When orthorhombic Zr3Ir2Cu (Cmmm) (-1.5% [001] uniaxial strain) is calculated with WC, the electronic density of states near the Fermi level (within about 0.2 eV) is 0.669 states/eV per atom.

We ran rVV10 on triclinic C14H18Br2N2Pd (P-1) (pressurized to 4 GPa) and found that its computed direct band gap is 2.241 eV.

We ran GGA-PBEsol on trigonal Pt2Co3 (P-3m1) and found that its total magnetic moment per atom is 1.3 μB per atom.

When C2H4N2NiSe4 (P21/c) is calculated with r2SCAN+rVV10 (remark: doubtful: it includes the strain energy of another functional's geometry), the heat of formation is 0.0 eV per atom.

We ran r²SCAN on monoclinic Y4SeTe5 (C2/m) ((010)-plane biaxial strain: -1.2%) and found that its longest Se bond length in the first coordination shell is 3.059 Å and its (010) out-of-plane strain is 0.626 %.

We ran r²SCAN on tetragonal Ti3Cu4 (I4/mmm) (-2.4% [001] uniaxial strain) and found that its electronic density of states near the Fermi level (within about 0.2 eV) is 0.393 states/eV per atom, its spin polarisation in the vicinity of the Fermi level is -8.53 %, its maximum spin magnetic moment on a single atom is 0.371 μ_B, its strain energy per atom is 4.166 meV/atom and its uniaxial normal stress (compression negative) is -3.926 GPa. When unstrained Ti3Cu4 (I4/mmm) is measured, the ordered moment is 0.17 μB (single crystal, for Ti, 5 K, single-crystal neutron diffraction).

We ran r²SCAN on tetragonal HfZrIr2Co2Cd2 (P-4m2) and found that its bulk elastic modulus is 186 GPa.

When orthorhombic K2BaIrO5 (Immm) (pressurized to 8 GPa) is calculated with r²SCAN, the length of lattice vector a is 3.781 Å, the b is 5.742 Å, the length of lattice vector c is 12.12 Å, the crystallographic density Dx is 6.157 g/cm^3, the average distance from each atom to its closest neighbor is 2.148 Å and the shortest Ir–X distance (X in the first shell) is 1.891 Å.

We ran r²SCAN on trigonal Gd2CN2O2 (P-3m1) and found that its volume per atom is 15 Å^3/atom.

We ran evGW0@r2SCAN on rhombohedral RbYIn2Cl6 (R3) and found that its computed E_gap is 6.2 eV.

When monoclinic Ta4ReS10 (Cm) (in the Ta4ReSe10 lattice) is calculated with r2SCAN+rVV10, the average distance from each atom to its closest neighbor is 2.468 Å and the average distance from the S site to its 3 nearest neighbors is 2.485 Å.

We ran MACE-MPA-0 (machine-learned potential) on hexagonal CoB (P6_3/mmc) and found that its volume per atom is 8 Å^3/atom. When CoB (Pnma) is measured, the volume is 7.86 Å³/atom (diffraction).

When rhombohedral La4Al3 (R-3) is calculated with HSE, the heat of formation is -0.3 eV per atom.

We ran r²SCAN on tetragonal VSiP (P4/nmm) (in the TaSiP lattice) and found that its bulk elastic modulus is 92 GPa.

When rhombohedral LuWN3 (R3c) is calculated with r²SCAN, the conduction-band effective mass is 0.56 m_0.

When C5H2BrI2N (P21/c) is calculated with HSE06+D3(BJ), the volume per atom is 18 Å^3/atom. Experimentally, it has a volume of 18.93 Å³/atom (299 K, diffraction).

When In3Sn4 (C2/m) is calculated with PET-OMAD-S (machine-learned potential), the isotropic shear modulus μ (Hill approximation) is 6.36 GPa, the Young's modulus E in the Hill approximation is 18.18 GPa, the Poisson's ratio (Hill) is 0.428, the isotropic aggregate VP is 2.727 km s⁻¹, the transverse acoustic velocity vT in polycrystalline form is 0.966 km s⁻¹ and the ΘD (elastic) is 107.0 K.

When CrB-type MnB ((001)-plane biaxial strain: +3%) is calculated with PET-OMat-S (machine-learned potential), the volume per atom is 9 Å^3/atom. As measured, unstrained MnB (Pnma) has a volume of 8.59 Å³/atom (300 K, diffraction).

We ran r²SCAN on trigonal CuScSe2 (P3m1) and found that its ΘD (elastic) is 295.6 K.

We ran GGA-PBEsol on trigonal Na2PdNiH6 (P-3m1) (remark: doubtful) and found that its Poisson's ratio (Hill) is 0.300.

We ran PET-OMat-S (machine-learned potential) on tetragonal BaCu2P2 (I4/mmm) ((100)-plane biaxial strain: +3.6%) and found that its volume per atom is 20 Å^3/atom.

We ran GGA-PBEsol on orthorhombic Mn2Fe3Sn3 (Pmmm) (in the Mn2Fe3Ga3 lattice) and found that its total magnetic moment per atom is 1.1 μB per atom.

We ran M08-SO on tetragonal Mg2CdZnTe4 (I-42m) ((001)-plane biaxial strain: +2%) and found that its computed direct band gap is 3.451 eV.

We ran rev-vdW-DF2 on tetragonal RuBi4Br2 (I4/m) (+3% equibiaxial strain in (110), other strain components zero) (remark: doubtful) and found that its directionally averaged hole effective mass (harmonic mean) is 2.779 m_0.

When trigonal Sn4GeS4Se6 (P3m1) (+1.2% [0001] uniaxial strain) is calculated with rev-vdW-DF2, the strain energy per atom is 0.145 meV/atom and the uniaxial normal stress (compression negative) is 0.287 GPa.

When HgBe2Zn2STe4 (P1) is calculated with SevenNet-0 (machine-learned potential), the lowest zone-centre optic mode frequency (negative when imaginary) is 29.99 cm^-1.

We ran r²SCAN on W2Si3Ge (Amm2) (-1.2% uniaxial strain along [100]) and found that its volume per atom is 14 Å^3/atom.

We ran r2SCAN+D3(BJ) on rhombohedral Sr3Bi2Se6 (R-3m) and found that its volume per atom is 30 Å^3/atom.

When SnTe (Pnma) (-0.5% uniaxial strain along [010]) is calculated with BEEF-vdW, the computed direct band gap is 0.747 eV. Measurements on unstrained SnTe (Fm-3m) find a band gap of 0.2 eV.

When orthorhombic La3Cd4 (Immm) is calculated with GGA-PBEsol, the heat of formation is -0.3 eV per atom.

When trigonal CdHgZnS3 (P3m1) is calculated with r²SCAN, the volume per atom is 24 Å^3/atom.

When cubic MoRu2Zn (Fm-3m) is calculated with AM05, the bulk elastic modulus is 275 GPa.